hexagonal GaO$_{3}$Y [P6$_{3}$cm, No. 185] by DFT (r2SCAN) → cell parameter a 6.052 Å, c 11.62 Å; vs observed: a = 6.065, c = 11.615 Å (hexagonal)
IrNb [P4/mmm, No. 123] by DFT (PBEsol) → cell parameter a 2.840 Å, c 3.858 Å; vs observed: a = 2.85, c = 3.861 Å (diffraction)
Ag$_{2}$Zn$_{7}$ [P-31m, No. 162] by DFT (PBEsol) → cell parameter a 4.806 Å, c 6.579 Å
Au$_{6}$MgNi [P4/mmm, No. 123], Ag$_\text{Ni}$ defect, 1 of 4 replaced by DFT (PBEsol) → cell parameter a 5.680 Å, c 4.045 Å, average distance from the dopant site to its 12 nearest neighbors 2.881 Å, ΔV$_{atom}$/V$_{atom}$ 1.185 %
Co$_{3}$SiTa$_{2}$ [P6$_{3}$/mmc, No. 194] by DFT (r2SCAN) → cell parameter a 4.803 Å, c 7.501 Å
Cl$_{5}$NiRb$_{2}$ [I4mm, No. 107] by hybrid DFT (HSE06) → cell parameter a 7.195 Å, c 9.564 Å
CNNbTi [C2/m, No. 12], Sn$_\text{Ti}$ defect (next to 5 C and 1 N), 1 of 12 replaced by DFT (r2SCAN) → cell parameter a 9.807 Å, lattice parameter b 4.388 Å, c 8.782 Å, average distance from the dopant site to its 6 nearest neighbors 2.239 Å, ΔV$_{atom}$/V$_{atom}$ 1.156 %
CaMg2Au2 [P2/m], Pd substituting for Au, 1 in 12 by DFT (r2SCAN) → cell parameter a 4.208 Å, lattice parameter b 6.258 Å, c 4.215 Å, average distance from the dopant site to its 5 nearest neighbors 2.682 Å, ΔV$_{atom}$/V$_{atom}$ -0.404 %
O$_{7}$TaY$_{3}$ [P-1, No. 2], P$_\text{O}$ defect (site 1 of 7), 1 of 28 replaced by hybrid DFT (HSE06) → cell parameter a 6.297 Å, lattice parameter b 6.567 Å, c 7.571 Å, mean shortest interatomic distance from the doping site 2.457 Å, ΔV$_{atom}$/V$_{atom}$ 2.558 %
ordered Cd$_{0.625}$Hg$_{0.375}$Te [Fmm2, No. 42], Ga$_\text{Hg}$ defect (site 1 of 2), 1 of 6 replaced by DFT (r2SCAN) → cell parameter a 9.356 Å, lattice parameter b 18.55 Å, c 13.02 Å, average distance from the dopant site to its 4 nearest neighbors 2.723 Å, ΔV$_{atom}$/V$_{atom}$ -0.237 %
L12 Co$_{3}$Ta [Pm-3m, No. 221], Au$_\text{Ta}$ defect, 1 of 8 replaced by DFT (r2SCAN) → cell parameter a 3.627 Å, average distance from the dopant site to its 12 nearest neighbors 2.554 Å, ΔV$_{atom}$/V$_{atom}$ 2.277 %
orthorhombic GeMgN$_{2}$ [Pna2$_{1}$, No. 33], P$_\text{N}$ defect (site 2 of 2), 1 of 16 replaced by hybrid DFT (HSE06) → cell parameter a 5.602 Å, lattice parameter b 6.677 Å, c 5.221 Å, average distance from the dopant site to its 4 nearest neighbors 2.306 Å, ΔV$_{atom}$/V$_{atom}$ 4.341 %